First-principles data

Formula & Symmetry & Case & Method & Remark & Result & measured \\
\hline
HgB$_2$S$_4$ & P$\bar{1}$ & - & r2SCAN+rVV10 & - & formation energy -0.37 eV per atom & - \\
Hg$_2$I$_2$ClF & Cm & - & rev-vdW-DF2 & - & volume 30.4 Å³ per atom & - \\
Cl & Cmce & - & r2SCAN+D3 & - & net magnetic moment 0.00 μB per atom & - \\
Na$_3$GaAl$_2$F$_{12}$ & C2 & - & r2SCAN meta-GGA & without LO-TO splitting & highest zone-center phonon frequency 697 cm⁻¹ & - \\
Ba$_2$TiPoO$_6$ & Fm$\bar{3}$m & - & r2SCAN+rVV10 & - & net magnetic moment 0.00 μB per atom & - \\
Na2Zr2P2O & I4/mmm & - & r2SCAN+rVV10 & - & net magnetic moment 0.00 μB per atom & - \\
Ga$_2$SiO$_5$ & P2$_1$/m & - & r2SCAN meta-GGA & - & volume 10.5 Å³ per atom & - \\
CsSbO(OH)2 & P21/m & - & HSE06 hybrid DFT & - & formation energy -1.30 eV per atom & - \\
KSr$_3$BiO$_6$ & C2/c & - & r2SCAN meta-GGA & - & density 5.57 g/cm³; energy above competing phases 20 meV/atom; cohesive energy 4.58 eV/atom & - \\
BaHg$_2$Sn$_2$ & I4/mmm & - & DFT (PBEsol) & - & density 8.88 g/cm³; states at Fermi level 0.23 per eV per atom & - \\
KBH$_4$ & F$\bar{4}$3m & - & DFT (PBEsol) & - & formation energy -0.39 eV per atom & formation enthalpy = -227 kJ/mol (cubic, 298 K) \\
LiVRhGa & F$\bar{4}$3m & - & HSE06 hybrid DFT & - & theoretical band gap 1.02 eV & - \\
1T-TiTe$_2$ & P$\bar{3}$m1 & - & r2SCAN meta-GGA & - & share of sunlight that a flat surface absorbs 57 %; plasmonic quality −ε1/ε2 at 250 nm 0.20; reflectance at 250 nm 38 %; transmittance of daylight through a film 10 nm thick 48 %; contrast of the reflectance between polarisations at 250 nm 13 points & - \\
Ta4BC3 & Cmcm & - & r2SCAN+rVV10, from the Fermi surface & - & mean plasma frequency 4.88 eV & - \\
CoIrP & F$\bar{4}$3m & - & r2SCAN meta-GGA & - & phonon-limited resistivity at 300 K along the best direction in r2SCAN 4.74 μΩ cm; ratio of the highest to the lowest resistivity by direction in r2SCAN 1; phonon-limited resistivity at 77 K by Ziman's formula in r2SCAN 0.69 μΩ cm; rise of the phonon-limited resistivity with temperature at 300 K in r2SCAN 0.38 % per K; Drude lifetime of the electrons at 300 K in r2SCAN 22.7 fs; plasma energy in r2SCAN 6.74 eV & - \\
AgBr & P4/nmm & - & vdW-DF-cx & - & volume 25.1 Å³ per atom & AgBr (Fm-3m): volume = 24.07 Å³/atom (diffraction) \\
CsGeIBr$_2$ & Amm2 & - & HSE06 hybrid DFT & - & theoretical band gap 1.15 eV & - \\
NdVO4 & I41/amd & - & r2SCAN meta-GGA & 4f moments left out & net magnetic moment 0.00 μB per atom & - \\
LiIrSi$_4$ & I4/mcm & compare: mixture & BEEF-vdW against the same mixture & - & energy in BEEF-vdW above the mixture of its competing phases 34 meV per atom & - \\
Ta$_2$NbSi & I$\bar{4}$ & - & r2SCAN meta-GGA & - & spin polarisation of the current, negative for the minority spin 0.0 %; lowest plasma frequency of any direction 1.33 eV; highest plasma frequency of any direction 1.80 eV; resistivity times mean free path 35.0 10⁻¹⁶ Ω m²; resistivity times mean free path, along the best axis 30.4 10⁻¹⁶ Ω m²; resistivity times mean free path, along the worst axis 49.8 10⁻¹⁶ Ω m² & - \\
beta-NaN$_3$ & - & - & r2SCAN meta-GGA & - & volume 14.7 Å³ per atom & - \\
La4Bi2S9 & Pnma & - & r2SCAN, of the electrons alone, at long wavelengths & - & birefringence 0.054; refractive index 2.926 & - \\
ferroelectric LiTaO3 & R3c & - & r2SCAN meta-GGA & - & hydrostatic piezoelectric coefficient 3.2 pC/N; least principal strain coefficient in a field along the polar axis -1.9 pC/N; largest piezoelectric shear coefficient 35.4 pC/N; largest coupling of a shear thickness vibration 26.7 % & - \\
La$_2$GeI$_2$ & R$\bar{3}$m & - & HSE06 hybrid DFT & - & theoretical least direct gap 0.79 eV & - \\